Calculations on monoclinic Ta2NbVO10 (Pm, monoclinic) with DFT (PBE) yield a cell volume per atom of 16.9 Å³/atom.

With DFT (r2SCAN), we obtain for monoclinic LiNbO3 (C2/c, monoclinic) a cell volume per atom of 12.0 Å³/atom. When LiNbO3 (R3c) is measured, the volume is 10.55 Å³/atom (diffraction).

With DFT (PBE), we obtain for orthorhombic PbTa3C2Ge2 (Cmm2, orthorhombic) a cell volume per atom of 20.3 Å³/atom.

Calculations on TaNb2N5 (Cmc21) with DFT (PBEsol) yield a cell volume per atom of 12.7 Å³/atom.

Calculations on orthorhombic LaSi (Cmcm, orthorhombic) with DFT (PBE) yield a cell volume per atom of 25.6 Å³/atom. In the lab, LaSi (Pnma) shows a volume of 25.16 Å³/atom (diffraction).

With DFT (PBEsol), we obtain for monoclinic AlIn3P2As2 (Pm, monoclinic) a cell volume per atom of 25.3 Å³/atom.

Calculations on orthorhombic BiSI (Pnma, orthorhombic) with DFT (PBE) yield a cell volume per atom of 35.1 Å³/atom. Experiment gives it a volume of 29.62 Å³/atom (diffraction).

With DFT (PBEsol), we obtain for tetragonal Hf2SnGeO8 (I-4m2, tetragonal) a cell volume per atom of 12.3 Å³/atom.